Task: estimate the HSEsol result for Ga2TeSe [R3m] (at 8 GPa).
Answer: calculated band gap Eg 0.40 eV
Experimentally, GaTe0.5Se0.5 (alloy, monoclinic, C2/m) has a band gap of 1.8 eV (nanostructure, photoluminescence).

Q: What does r2SCAN meta-GGA give for rhombohedral BiAlO₃ [No. 167]?
A: The calculated band gap Eg is 2.98 eV.

Task: estimate the DFT (PBEsol) result for trigonal ordered ZnS₀.₅Te₀.₅ [No. 156] (at p = 1.5 GPa).
Answer: calculated band gap Eg 0.31 eV
In the lab, ZnS0.5Te0.5 (alloy) at ambient pressure shows a band gap of 2.36 eV.

Task: estimate the HSE06@PBE result for rhombohedral Zr₃Si₃N₈ [No. 146].
Answer: calculated band gap Eg 3.86 eV

Task: estimate the HSE06@PBE result for trigonal ordered Mg₀.₅Cd₀.₅Ca₄Se₅ [No. 156].
Answer: calculated band gap Eg 1.99 eV

Q: What does DFT-LDA give for cubic CrS₂ [No. 227] (ferromagnetic)?
A: The calculated band gap Eg is 0.00 eV.

Task: estimate the r2SCAN meta-GGA result for tetragonal Pb₂SnTiO₆ [No. 123].
Answer: calculated band gap Eg 2.20 eV

Q: What does rVV10 give for trigonal MgGe₂HfO₅ [No. 156]?
A: The calculated band gap Eg is 0.78 eV.

Task: estimate the PW91 result for AuNi2Sn [P-6m2].
Answer: calculated band gap Eg 0.00 eV

Q: What does GW (G0W0 from LDA) give for trigonal ordered W₀.₅Mo₀.₅S₁.₅Te₀.₅ [No. 156] ((0001)-plane biaxial strain: -4.5%)?
A: The calculated band gap Eg is 0.85 eV.

Q: What does HSE06 hybrid DFT give for orthorhombic InGa₂As₃ [No. 21]?
A: The calculated band gap Eg is 0.89 eV.

Task: estimate the SCAN result for SrAl2SnO6 [R32].
Answer: calculated band gap Eg 1.10 eV

Q: What does PBE0 give for tetragonal KAlTe₂ [No. 140] ((001) biaxial strain, ε∥ = +2%, ε⊥ = 0)?
A: The calculated band gap Eg is 3.08 eV.

Q: What does DFT (PBE) give for zinc-blende GaSb [F-43m] (+3% uniaxial strain along [111]) (remark: doubtful: so small a gap may close between the k-points)?
A: The calculated band gap Eg is 0.05 eV.
When unstrained GaSb (zincblende, F-43m) is measured, the band gap is 0.67 eV (300 K).

Task: estimate the HSE06 hybrid DFT result for monoclinic ordered Sc₀.₅In₀.₅N [No. 8].
Answer: calculated band gap Eg 2.57 eV

Q: What does DFT-LDA give for tetragonal ordered Cd₀.₅Zn₀.₅S [No. 115] ((001)-plane biaxial strain: +2.25%)?
A: The calculated band gap Eg is 1.25 eV.